trigonal Mo2TiSe3Te3 (P3m1)
functional: rev-vdW-DF2
ΔH_f: -0.43 eV atom⁻¹

orthorhombic Y3SiN (Cmcm)
functional: GGA-PBEsol
ΔH_f: -1.10 eV atom⁻¹

cubic Zr6GeSb (Pm-3)
functional: OFR2
ΔH_f: -0.42 eV atom⁻¹

orthorhombic Cu7AgIn (Imm2)
functional: r²SCAN
ΔH_f: 0.05 eV atom⁻¹

monoclinic Hg2Tl4SeTe (P2/m)
functional: GGA-PBEsol
ΔH_f: -0.17 eV atom⁻¹

TiNi4S4 (I-42m)
functional: r²SCAN
ΔH_f: -0.66 eV atom⁻¹

CoPtGa8 (Cmmm)
functional: N12
remark: doubtful: it includes the strain energy of another functional's geometry
ΔH_f: -0.21 eV atom⁻¹

monoclinic Ir7Al3 (C2/m)
functional: MS-B86bl
remark: doubtful: it includes the strain energy of another functional's geometry
ΔH_f: -0.45 eV atom⁻¹

monoclinic Ta2CoAl4 (Cm)
functional: r²SCAN
ΔH_f: -0.22 eV atom⁻¹

MnTe5 (Cmmm)
functional: GGA-PBEsol
remark: not the ground state
ΔH_f: 0.01 eV atom⁻¹

trigonal WMoS2Se2 (P3m1)
functional: r2SCAN+D3(BJ)
ΔH_f: -0.84 eV atom⁻¹

PtAg2Sn4 (C2/m)
functional: r²SCAN
ΔH_f: -0.13 eV atom⁻¹

rhombohedral BaIr (R-3m)
functional: OFR2
ΔH_f: -0.27 eV atom⁻¹

tetragonal SrMg2Cu2 (I4/mmm)
functional: PET-OMat-S (machine-learned potential)
ΔH_f: -0.10 eV atom⁻¹

orthorhombic ReWMo2Se8 (Imm2)
functional: vdW-DF-cx
remark: doubtful: it includes the strain energy of another functional's geometry
ΔH_f: -0.46 eV atom⁻¹

rhombohedral Ti2SSeTe2 (R3m)
functional: rVV10
ΔH_f: -0.86 eV atom⁻¹

orthorhombic KCa2BiO5 (Immm)
functional: MACE-MPA-0 (machine-learned potential)
ΔH_f: -2.08 eV atom⁻¹

cubic aluminium antimonide (Pa-3)
functional: DFT-LDA
ΔH_f: -0.07 eV atom⁻¹
experiment: AlSb (F-43m): formation enthalpy = -50.4 kJ/mol, or -0.261 eV per atom

orthorhombic Cr2CN (Ama2)
functional: DFT-LDA
remark: doubtful: it includes the strain energy of another functional's geometry
ΔH_f: -0.51 eV atom⁻¹

hexagonal W2MoTe6 (P-6m2)
functional: PET-OMat-S (machine-learned potential)
remark: doubtful: it includes the strain energy of another functional's geometry
ΔH_f: -0.14 eV atom⁻¹

tetragonal YRu2GeP (I4mm)
functional: OFR2
remark: doubtful: it includes the strain energy of another functional's geometry
ΔH_f: -0.90 eV atom⁻¹

trigonal Sc2H2FBr3 (P3m1)
functional: DFT-LDA
ΔH_f: -2.18 eV atom⁻¹

monoclinic SrPt4Bi6 (C2/c)
functional: r²SCAN
ΔH_f: -0.41 eV atom⁻¹

orthorhombic TlInO2 (Ima2)
functional: HSE
ΔH_f: -1.15 eV atom⁻¹